| Compound | Symmetry | Case | Theory | Remark | Mean atomic volume [Å3/atom] | expt. |
|---|---|---|---|---|---|---|
| orthorhombic Ga3AlP2As2 | Pmm2 | - | PBE | - | 22 | - |
| rhombohedral InGaPAs | R3m | - | PBE | - | 25 | - |
| monoclinic InLiO | C2/m | at a pressure of 8 GPa | PBE | - | 15 | - |
| β-zirconium(IV) molybdate | - | (010)-plane biaxial strain: +3% | vdW-DF-cx | - | 13 | unstrained ZrMo2O8 (C2/c): volume 13.00 Å³/atom (diffraction) |
| hexagonal BiBr3 (bismuth(III) bromide) | P6322 | (0001)-plane biaxial strain: -4.5% | PET-OMat-S+D3(BJ) (machine-learned potential) | - | 32 | unstrained BiBr3 (C2/m): volume 36.37 Å³/atom (diffraction) |
| trigonal CdZn5O6 | P3m1 | (0001)-plane biaxial strain: -0.5% | PBE | - | 13 | - |
| tetragonal Sr2IrNiO6 | I4/m | at a pressure of 4 GPa | PBE | - | 12 | - |
| rhombohedral ordered Hg0.5Zn0.5Te | R3m | - | LDA | - | 30 | - |
| monoclinic La2Ru3Fe3Si4 | P2/m | - | PBE | - | 16 | - |
| rhombohedral La2CoNi | R3m | at a pressure of 4 GPa | rev-vdW-DF2 | - | 23 | - |
| rhombohedral GaInO3 | R32 | uniaxial strain ∥ [0001]: +0.75% | r2SCAN | - | 11 | unstrained GaInO3 (P63/mmc): volume 11.42 Å³/atom (diffraction) |
| monoclinic ScBN2 | C2/m | - | SevenNet-l3i5 (machine-learned potential) | - | 9 | - |
| monoclinic W2MoGe3Si3 | Cm | uniaxial strain ∥ [001]: -1.5% | PBE | - | 14 | - |
| tetragonal NaSr2CBr | P4mm | - | PET-MAD-S 1.6 (machine-learned potential) | - | 30 | - |
| rhombohedral SnSi4CGe4 | R3m | at a pressure of 3 GPa | PET-OMAD-S (machine-learned potential) | - | 19 | - |
| α-MnS | Fm-3m | - | PET-OMat-S (machine-learned potential) | not the ground state | 15 | volume 17.82 Å³/atom (diffraction) |